BaSr3Te4 (Pm-3m)
functional: DFT (PBEsol)
shear modulus (Hill average): 20.46 GPa
Young's modulus (Hill average): 51.27 GPa
highest zone-centre vibration of the computed cell: 128.6 cm⁻¹
energy of mixing from BaTe and SrTe in the Fm-3m structure: 16.55 meV/atom
Poisson's ratio (Hill average): 0.253
longitudinal speed of sound in a polycrystal: 3.516 km/s

HInO₂ (Pmn2₁)
functional: DFT (PBEsol)
shear modulus (Hill average): 66.56 GPa
Young's modulus (Hill average): 171.8 GPa
Poisson's ratio (Hill average): 0.290
longitudinal speed of sound in a polycrystal: 6.037 km/s
transverse speed of sound in a polycrystal: 3.281 km/s

YAlN₂ (P3m1)
functional: PET-OMAD-S (machine-learned potential)
shear modulus (Hill average): 25.92 GPa
Young's modulus (Hill average): 72.78 GPa
elastic constant C11: 175.9 GPa
elastic constant C12: 85.06 GPa
elastic constant C13: 105.5 GPa
elastic constant C33: 197.1 GPa

antifluorite rubidium telluride (Fm-3m)
functional: PET-OMAD-S (machine-learned potential)
shear modulus (Hill average): 5.93 GPa
Young's modulus (Hill average): 15.34 GPa
elastic constant C11: 21.12 GPa
elastic constant C12: 8.04 GPa
elastic constant C44: 5.56 GPa
highest zone-centre vibration of the computed cell: 82.63 cm⁻¹

Zn₃In₂ (R-3m)
functional: PET-OMAD-S (machine-learned potential)
shear modulus (Hill average): 13.44 GPa
Young's modulus (Hill average): 37.06 GPa
elastic constant C11: 98.53 GPa
elastic constant C12: 44.22 GPa
elastic constant C13: 39.27 GPa
elastic constant C33: 49.95 GPa

B1 lithium chloride, pressurized to 2.5 GPa
functional: PET-OMAD-S (machine-learned potential)
shear modulus (Hill average): 26.22 GPa
Young's modulus (Hill average): 65.32 GPa
elastic constant C11: 80.77 GPa
elastic constant C12: 23.82 GPa
elastic constant C44: 24.82 GPa
Poisson's ratio (Hill average): 0.246
measured: LiCl (Fm-3m) at ambient pressure: C12 22.6 GPa (300 K), C44 24.95 GPa (single crystal, 295 K), Poisson's ratio 0.244 (single crystal, 300 K); LiCl (NaCl structure, Fm-3m) at ambient pressure: Young's modulus 47.97 GPa (polycrystal, 298 K, Voigt-Reuss-Hill average of single-crystal constants, from single-crystal elastic constants), C11 49.43 GPa (single crystal, 298 K, adiabatic, ultrasonic); LiCl (rock salt, Fm-3m) at ambient pressure: shear modulus 19.26 GPa (295 K, Hill average of single-crystal constants, ultrasonic pulse)

cubic KTO
functional: PET-MAD-S 1.6 (machine-learned potential)
shear modulus (Hill average): 117.8 GPa
Young's modulus (Hill average): 290.5 GPa
elastic constant C11: 394.4 GPa
elastic constant C12: 75.38 GPa
elastic constant C44: 95.93 GPa
Poisson's ratio (Hill average): 0.234
measured: shear modulus 124 GPa, Young's modulus 316 GPa, C11 434.4 GPa (cubic perovskite, single crystal, Brillouin scattering), C12 102.7 GPa (cubic perovskite, single crystal, Brillouin scattering), C44 109 GPa (cubic, single crystal, 298 K), Poisson's ratio 0.27

zinc-blende CdS (F-43m)
functional: PET-OMAD-S (machine-learned potential)
shear modulus (Hill average): 16.51 GPa
Young's modulus (Hill average): 45.37 GPa
elastic constant C11: 72.12 GPa
elastic constant C12: 53.97 GPa
elastic constant C44: 24.63 GPa
Poisson's ratio (Hill average): 0.374
measured: CdS (hexagonal, P63mc): shear modulus 15 GPa (polycrystal, 293 K), Young's modulus 42 GPa (polycrystal, 293 K), Poisson's ratio 0.38 (293 K, polycrystal average from single-crystal data)

TiTaGe₂ (P4mm)
functional: PET-MAD-S 1.6 (machine-learned potential)
shear modulus (Hill average): 55.63 GPa
Young's modulus (Hill average): 145.8 GPa
elastic constant C11: 198.8 GPa
elastic constant C12: 68.82 GPa
elastic constant C13: 78.55 GPa
elastic constant C33: 337.1 GPa

Rb4IF3 (Pm-3m)
functional: PET-OMAD-S (machine-learned potential)
shear modulus (Hill average): 9.71 GPa
Young's modulus (Hill average): 24.16 GPa
highest zone-centre vibration of the computed cell: 178.8 cm⁻¹
Poisson's ratio (Hill average): 0.244
longitudinal speed of sound in a polycrystal: 2.918 km/s
transverse speed of sound in a polycrystal: 1.699 km/s

Ti₂RuAl₅ (P4/mmm)
functional: MACE-MPA-0 (machine-learned potential)
shear modulus (Hill average): 53.57 GPa
Young's modulus (Hill average): 141.7 GPa
elastic constant C11: 174.2 GPa
elastic constant C12: 130.0 GPa
elastic constant C13: 100.6 GPa
elastic constant C33: 190.4 GPa

zinc-blende SiGe (F-43m)
functional: DFT (PBE)
shear modulus (Hill average): 55.11 GPa
Young's modulus (Hill average): 132.4 GPa
highest zone-centre vibration of the computed cell: 399.0 cm⁻¹
energy of mixing from Ge and Si in the Fd-3m structure: 35.37 meV/atom
Poisson's ratio (Hill average): 0.202
longitudinal speed of sound in a polycrystal: 6.248 km/s

scandium tantalate (ScTaO₄) (I-4m2)
functional: MACE-MPA-0 (machine-learned potential)
shear modulus (Hill average): 55.52 GPa
Young's modulus (Hill average): 149.8 GPa
elastic constant C11: 337.2 GPa
elastic constant C12: 103.9 GPa
elastic constant C13: 116.4 GPa
elastic constant C33: 189.5 GPa

AlBNP (P3m1), uniaxial [1-100] strain of -0.5%
functional: DFT (PBEsol)
shear modulus (Hill average): 115.1 GPa
Young's modulus (Hill average): 282.8 GPa
energy relative to the unstrained cell: 0.315 meV/atom
uniaxial stress, positive in tension: -1.714 GPa
Poisson's ratio (Hill average): 0.228

akimotoite (MgSiO3) (R-3)
functional: DFT (PBEsol)
shear modulus (Hill average): 125.8 GPa
Young's modulus (Hill average): 312.5 GPa
elastic constant C11: 438.4 GPa
elastic constant C12: 147.2 GPa
elastic constant C13: 80.20 GPa
elastic constant C33: 352.2 GPa
measured: shear modulus 132 GPa (ilmenite structure, 298 K, isotropic average), C11 472 GPa (ilmenite structure, 298 K), C12 168 GPa (ilmenite structure, 298 K), C13 70 GPa (ilmenite structure, 298 K), C33 382 GPa (ilmenite, single crystal); MgSiO3 (phase not stated): Young's modulus 90 GPa (ceramic)

chalcopyrite cadmium germanium arsenide (I-42d)
functional: PET-OMAD-S (machine-learned potential)
shear modulus (Hill average): 26.18 GPa
Young's modulus (Hill average): 68.37 GPa
elastic constant C11: 84.09 GPa
elastic constant C12: 48.32 GPa
elastic constant C13: 46.72 GPa
elastic constant C33: 77.09 GPa
measured: shear modulus 28 GPa, Young's modulus 76 GPa, C11 98 GPa (single crystal), C12 59.6 GPa (chalcopyrite, single crystal, 290 K, ultrasonic wave velocity), C13 59.6 GPa (single crystal), C33 86.6 GPa (single crystal)

InBN2 (P-4m2)
functional: PET-OMat-S (machine-learned potential)
shear modulus (Hill average): 105.3 GPa
Young's modulus (Hill average): 268.3 GPa
elastic constant C11: 348.8 GPa
elastic constant C12: 76.20 GPa
elastic constant C13: 139.8 GPa
elastic constant C33: 387.0 GPa

Hf₃ScN₄ (Pm-3m)
functional: DFT (PBEsol)
shear modulus (Hill average): 182.2 GPa
Young's modulus (Hill average): 448.2 GPa
highest zone-centre vibration of the computed cell: 520.1 cm⁻¹
energy of mixing from HfN and ScN in the Fm-3m structure: -54.23 meV/atom
Poisson's ratio (Hill average): 0.230
longitudinal speed of sound in a polycrystal: 6.650 km/s

hcp yttrium (P6₃/mmc)
functional: PET-MAD-S 1.6 (machine-learned potential)
shear modulus (Hill average): 22.66 GPa
Young's modulus (Hill average): 56.68 GPa
elastic constant C11: 72.32 GPa
elastic constant C12: 23.84 GPa
elastic constant C13: 22.36 GPa
elastic constant C33: 60.45 GPa
measured: shear modulus 25.5 GPa (α), Young's modulus 63.5 GPa (CRC handbook value), C11 77.9 GPa (295 K, measured values compiled by Hearmon), C12 28.5 GPa (single crystal, 300 K), C13 20 GPa (α, single crystal), C33 76.9 GPa (hexagonal, single crystal, 298 K, adiabatic)

In₂AlPAs₂ (I-4m2)
functional: SevenNet-0 (machine-learned potential)
shear modulus (Hill average): 25.45 GPa
Young's modulus (Hill average): 66.56 GPa
elastic constant C11: 96.46 GPa
elastic constant C12: 34.41 GPa
elastic constant C13: 43.97 GPa
elastic constant C33: 81.92 GPa

Y₂InN₃ (P-3m1)
functional: DFT (PBEsol)
shear modulus (Hill average): 95.13 GPa
Young's modulus (Hill average): 241.0 GPa
elastic constant C11: 328.0 GPa
elastic constant C12: 106.3 GPa
elastic constant C13: 92.68 GPa

antiperovskite La₃AlN (Pm-3m)
functional: PET-OMAD-S (machine-learned potential)
shear modulus (Hill average): 30.24 GPa
Young's modulus (Hill average): 78.48 GPa
elastic constant C11: 128.3 GPa
elastic constant C12: 32.69 GPa
elastic constant C44: 22.06 GPa
highest zone-centre vibration of the computed cell: 350.5 cm⁻¹

B2 IrGa
functional: DFT (PBE)
shear modulus (Hill average): 41.03 GPa
Young's modulus (Hill average): 115.8 GPa
elastic constant C11: 248.3 GPa
elastic constant C12: 202.9 GPa
elastic constant C44: 60.96 GPa
Poisson's ratio (Hill average): 0.411

potassium phosphide (K₃P) (Fm-3m)
functional: DFT (PBEsol)
shear modulus (Hill average): 8.38 GPa
Young's modulus (Hill average): 21.59 GPa
elastic constant C11: 21.05 GPa
elastic constant C12: 15.05 GPa
elastic constant C44: 16.14 GPa